{"compound": "V2MoS5Te", "space_group": "P3m1", "system": "fixed W2MoS5Te cell", "method": "HISS", "maximum site-projected spin moment [μB]": 1.710}
{"compound": "SnCd3Se2Te2", "space_group": "R3m", "method": "HSE06", "remark": "doubtful: it includes the strain energy of another functional's geometry", "formation enthalpy [eV per atom]": -0.45}
{"compound": "half-Heusler LiZnN", "experiment": "band gap 1.98 eV (photoacoustic spectroscopy)", "method": "GW (G₀W₀@PBE)", "calculated direct band gap [eV]": 1.389}
{"compound": "SrAl2As2", "space_group": "P63/mmc", "method": "r²SCAN", "calculated band gap [eV]": 0.43}
{"compound": "Pb2TeCl2", "space_group": "P-3m1", "method": "LDA", "compression modulus [GPa]": 51}
{"compound": "Ti2SnS2Se4", "space_group": "P3m1", "method": "r²SCAN+D3(BJ)-ATM", "DOS within ~0.2 eV of EF [states/eV per atom]": 0.106}
{"compound": "FeCo2AlC", "space_group": "P4/mmm", "system": "(100)-plane biaxial strain: -1%", "method": "PBEsol", "cell volume per atom [Å³ per atom]": 9.8}
{"compound": "Hf2ZrCN2", "space_group": "I4mm", "method": "PET-OMat-S (machine-learned potential)", "elastic constant C44 [GPa]": 132.6, "isotropic Poisson ratio (VRH)": 0.236, "speed of sound (longitudinal, polycrystalline) [km s⁻¹]": 6.337, "polycrystalline transverse sound velocity [km s⁻¹]": 3.726, "ΘD (elastic) [K]": 535.3}
{"compound": "PtClBr3", "space_group": "Cc", "method": "r²SCAN", "remark": "doubtful: it includes the strain energy of another functional's geometry", "formation enthalpy [eV per atom]": -0.50}
{"compound": "LiSn2Br5", "space_group": "P1", "method": "PBEsol", "mh* (harmonic average over directions) [m_e]": 0.585}
{"compound": "La2AlSi", "space_group": "Pmc21", "method": "rev-vdW-DF2", "formation enthalpy [eV per atom]": -0.60}
{"compound": "Pb4CdTe5", "space_group": "R-3m", "method": "PBEsol", "calculated direct band gap [eV]": 0.646}